## BN (P-6m2, #187)
GFN1-xTB (tight binding) results
remark: without LO-TO splitting
highest optical phonon frequency at Γ: 1255 1/cm
experimental value: BN (hexagonal, AA' stacking, P63/mmc): highest zone-centre phonon = 1366 cm⁻¹ (Raman spectroscopy)

## L12 TaRh3 (Pm-3m), -2.4% uniaxial strain along [001]
HISS+SOC results
remark: without LO-TO splitting
highest optical phonon frequency at Γ: 267 1/cm

## ZnSnBi2 (I-42d, #122)
HISS results
remark: without LO-TO splitting
highest optical phonon frequency at Γ: 176 1/cm

## Mg3BN3 (P4/mmm, #123), at 4 GPa
PBEsol results
remark: without LO-TO splitting
highest optical phonon frequency at Γ: 1764 1/cm

## Ag2LaCu (F-43m, #216)
PBEsol results
remark: without LO-TO splitting
highest optical phonon frequency at Γ: 145 1/cm

## Y3ZnCu2 (P4/mmm, #123)
HSE12 results
remark: without LO-TO splitting
highest optical phonon frequency at Γ: 162 1/cm

## rock-salt ZrS (Fm-3m)
rev-vdW-DF2 results
remark: without LO-TO splitting
highest optical phonon frequency at Γ: 253 1/cm

## KSrRhH6 (F-43m, #216)
r2SCAN results
remark: without LO-TO splitting
highest optical phonon frequency at Γ: 1902 1/cm